DFT results

1. W2Mo2S3Te5 (No. 6): LDA CBM effective mass 0.67 m0
2. cubic perovskite LAO, +2% equibiaxial strain in (001), other strain components zero: PET-MAD-S 1.6 (machine-learned potential) (remark: without LO-TO splitting) maximum zone-center phonon frequency (no LO-TO splitting) 643 cm⁻¹
3. scandium aluminate (ScAlO3) (No. 160): HSE06 calculated energy band gap 5.98 eV
4. copper (Cu) (No. 139): WC D(E) averaged from about 0.2 eV below to about 0.2 eV above EF 0.309 states/eV per atom, Fermi velocity averaged over the Fermi surface 10.76 10⁵ m/s
5. InAlB2N4 (No. 160): PET-OMAD-S (machine-learned potential) c44 77.78 GPa, Poisson's ratio (Hill) 0.366
6. Ga2In2PAs3 (Cm): PET-OMat-S (machine-learned potential) formation energy -0.25 eV per atom
7. ditungsten boride (W2B) (No. 140), (001) biaxial strain, ε = -2%: PW91 D(E) averaged from about 0.2 eV below to about 0.2 eV above EF 0.540 states/eV per atom
8. TiNb3Li4 (Im-3m), -3% biaxial strain in the (111) plane: MACE-MPA-0 (machine-learned potential) energy relative to the unstrained structure 13.06 meV per atom, mean in-plane stress σ∥ (positive = tensile) -4.842 GPa
9. rock salt indium nitride (No. 225), -2.25% equibiaxial strain in (001), other strain components zero: GFN1-xTB (tight binding) (remark: without LO-TO splitting) maximum zone-center phonon frequency (no LO-TO splitting) 298 cm⁻¹; vs experiment: InN (F-43m): highest zone-centre phonon 457 cm⁻¹ (film, Raman scattering)
10. GeZnO2 (No. 99): rVV10 lowest optical phonon frequency at Γ (imaginary shown as negative) -36.62 cm⁻¹
11. manganese chloride (MnCl2) (No. 12), (001) biaxial strain, ε = -3%: HSE06 calculated energy band gap 4.63 eV
12. 8H-SiC (P63mc), +0.75% biaxial strain in the (0001) plane: CHGNet 0.3.0 (machine-learned potential) energy relative to the unstrained structure 1.147 meV per atom, mean in-plane stress σ∥ (positive = tensile) 2.367 GPa
13. In6PAs5 (P3m1), -1.2% biaxial strain in the (0001) plane: PET-OMAD-S (machine-learned potential) lowest optical phonon frequency at Γ (imaginary shown as negative) 26.69 cm⁻¹
14. GaAl3O6 (No. 146), at the lattice parameters of ScAl3O6: PBE calculated energy band gap 4.33 eV; vs experiment: GaAl3O6 (alloy, R-3c): band gap 7.88 eV (film, XPS energy-loss onset)
15. ScGaO3 (No. 161): GW (G0W0 from PBEsol) calculated energy band gap 5.65 eV
16. GaAlP2 (P-4m2), +0.5% biaxial strain in the (001) plane: GFN1-xTB (tight binding) average volume per atom 22.1 Å^3/atom